| Crystal | Space group | System | Theory | Remark | Mean atomic volume [Å^3/atom] | lab value |
|---|---|---|---|---|---|---|
| AlGaN2 | P3m1 | +2% isotropic strain within the (11-20) plane | SevenNet-0 (machine-learned potential) | - | 11.5 | - |
| MgGeAs2 | Pna21 | - | DFT (r2SCAN) | - | 24.7 | - |
| MoW2Ta2 | Fmm2 | [001] axis strained uniaxially by -2.4% | MACE-MPA-0 (machine-learned potential) | - | 16.7 | - |
| cubic potassium cadmium trifluoride | Pm-3m | - | DFT (PBEsol) | - | 17.0 | KCdF3 (Pnma): volume 16.13 Å³/atom (diffraction) |
| ZrGeSi2O8 | P3 | - | MACE-MPA-0 (machine-learned potential) | - | 19.0 | - |
| alpha-PbO2-type germanium(IV) oxide | - | - | PET-MAD-S 1.6 (machine-learned potential) | - | 9.1 | GeO2 (P42/mnm): volume 9.20 Å³/atom (diffraction) |
| Ni6ZnAlC2 | P4/mmm | - | MACE-MPA-0 (machine-learned potential) | - | 10.6 | - |
| rock salt magnesium monosulfide | - | - | DFT (PBEsol) | - | 17.4 | volume 17.61 Å³/atom (diffraction) |
| δ-niobium(III) nitride | - | - | RPBE | - | 11.0 | volume 10.47 Å³/atom (diffraction) |
| Ni3PdGe4 | Pm | pressure: 5 GPa | PET-OMat-S (machine-learned potential) | - | 13.9 | - |
| CSi3 | P3m1 | - | DFT (PBE) | - | 14.9 | - |
| GdFe4Al8 | I4/mmm | -1.6% biaxial strain in the (001) plane | MACE-MPA-0 (machine-learned potential) | - | 14.3 | - |
| cubic perovskite lithium metaniobate | - | - | revPBE | - | 12.5 | LiNbO3 (R3c): volume 10.62 Å³/atom (293 K, diffraction) |
| B2 AgSc | - | - | DFT (PBEsol) | - | 19.3 | volume 19.86 Å³/atom (diffraction) |
| Al2PAs | R3m | - | DFT (PBEsol) | - | 21.7 | - |
| W2Ta5C7 | R-3m | pressure: 10 GPa | PET-OMAD-S (machine-learned potential) | - | 10.4 | - |
| Al4GaBN6 | P3m1 | - | SevenNet-0 (machine-learned potential) | - | 10.0 | - |
| SiGe | I-4m2 | - | PET-OMAD-S (machine-learned potential) | - | 21.3 | - |
| Zn6Se3TeS2 | P2 | - | Stillinger-Weber (force field) | doubtful: it relaxed to a cell whose proportions differ from the given one's by over 8% | 21.4 | - |
| Zn2SSe | P6_3mc | - | PET-OMat-S (machine-learned potential) | - | 21.9 | - |
| Al4Sb3P | P-43m | - | DFT (PBE) | - | 27.6 | - |
| Mg | Im-3m | - | DFT (PBE) | - | 22.9 | Mg (P63/mmc): volume 23.79 Å³/atom (diffraction) |
| PtTi4Si3 | Pm | [001] axis strained uniaxially by -1.5% | DFT (PBE) | - | 15.6 | - |
| HfGeSiN4 | I2_12_12_1 | - | PET-OMAD-S (machine-learned potential) | - | 11.0 | - |